In₃PAs₂ (space group #44) by SCAN => calculated lowest direct bandgap 0.248 eV; vs measured: In3PAs2 (alloy, F-43m): band gap 0.7 eV (0 K, transmission edge and photoluminescence)
GeSiCSn (space group R3m) by r2SCAN meta-GGA => density of states within about 0.2 eV of the Fermi energy 0.027 states/eV per atom
Al₂InGaN₂As₂ (space group #35) by RPBE (remark: doubtful: it includes the strain energy of another functional's geometry) => ΔE_mix vs. Cmm2 In₃GaN₂As₂ and Cmm2 Al₃GaN₂As₂ 10.85 meV per atom
BP, (110)-cut slab, ≈10-Å-thick layer by DFT (PBE) => ionization potential 5.60 eV
Zn₃S₂Se (space group #156), Bi_Se (site 1 of 2), 1 of 8 replaced by PET-OMat-S (machine-learned potential) => substitution energy E_sub 2.96 eV
(11-20) MoRu surface (space group #187), 8.2 Å thick by r2SCAN meta-GGA => work function 4.15 eV
Hf₄Ti₄C₅ (space group #12) by SevenNet-l3i5 (machine-learned potential) => volume per atom 14.0 Å³ per atom
(11-20) Ga₂PAs surface (space group #156), 5.9 Å thick by HSE06@PBE => E_vac − E_CBM 4.31 eV
BaPtSi₃ (space group #107), Fe_Pt, 1 of 5 replaced by DFT (PBEsol) => density of states within about 0.4 eV of the Fermi energy 0.352 states/eV per atom
Ba₂ZrSnO₆ (space group #123) by DFT (PBEsol) => static dielectric constant 30.6
WMoSe₄ (space group #187), neutral W_Mo, vs. pure elements, 24 atoms/cell by rev-vdW-DF2 (remark: doubtful: it includes the strain energy of another functional's geometry) => E_f 0.38 eV
(11-20) In₂PSb surface (space group #166), 8.0 Å thick by PBE+D4 (remark: doubtful: it includes the strain energy of another functional's geometry) => surface formation energy 0.73 J/m^2
MoIr (space group R-3m), (10-10) surface, 4.7 Å film by revPBE (remark: doubtful: it includes the strain energy of another functional's geometry) => surface formation energy 2.68 J/m^2
(11-20) rhombohedral NaNbO₃ surface (space group #161), 10.8 Å thick by PBE0@PBE => E_vac − E_CBM 2.90 eV
SnGeBi4Se8, Pb substituting for Bi (site 3 of 4) in a sheet, 12.5% Pb by HSE03 (remark: doubtful) => work function 5.93 eV
Ga₃PAsSb (space group #156), Zn_Ga (next to 1 As and 3 Sb), 1 of 12 replaced by DFT-LDA => cell parameter a 3.986 Å, lattice parameter c 9.971 Å, mean distance between the dopant and its 4 nearest neighbours 2.480 Å, change in average atomic volume -0.967 %
(110) Ti₂GaAl surface (space group #47), 9.3 Å thick by DFT (PBE) => average nearest-neighbor distance 2.778 Å, height difference between the highest and lowest nuclei in the film 7.169 Å, closest atom–atom distance 2.758 Å
GaAlN₂ (space group #160) by mBJ => calculated largest gap near E_F 3.647 eV, calculated electronic gap between occupied and empty levels 3.647 eV
(11-20) CaCd₂As₂ surface (space group #164), 6.7 Å thick by DFT (PBE) => surface formation energy 0.63 J/m^2
Cu₂Al₃ (space group #164) by MACE-MPA-0 (machine-learned potential) => volume per atom 14.8 Å³ per atom
Hg2Ba4CoCuO8 (space group I4/mmm) by WC (remark: doubtful: it includes the strain energy of another functional's geometry) => formation energy from the elements -1.80 eV atom⁻¹
hexagonal FeTe by DFT (PBE) => density of states within about 0.2 eV of the Fermi energy 1.009 states/eV per atom, spin polarization P close to the Fermi level -34.83 %, largest atomic spin magnetic moment 1.950 Bohr magnetons; vs measured: FeTe (P4/nmm): ordered moment 2 μB (for Fe, approximate value, slight excess Fe, neutron diffraction)
TiAsI (space group #156), two-dimensional (2D) nanosheet, number of layers: 1 by DFT-LDA => calculated band gap 0.83 eV
In2AlP2As (space group Cm), (010) surface, 6.2 Å film by SCAN => ionization potential 5.50 eV